According to LDA, θ-Al2O3 (C2/m) has an average volume per atom of 9.2 Å³/atom. In the lab, it shows a volume of 9.37 Å³/atom (diffraction).
At the optB88-vdW level, NbS2 (R-3m) shows an average volume per atom of 20.1 Å³/atom.
At the PET-MAD-S 1.6 (machine-learned potential) level, ordered Ge0.125Si0.875 (R3) shows an average volume per atom of 18.6 Å³/atom.
At the GFN1-xTB (tight binding) level, ordered Si0.5Ge0.5C (P-6m2) (remark: doubtful: it relaxed to a cell whose proportions differ from the given one's by over 8%) shows an average volume per atom of 18.2 Å³/atom.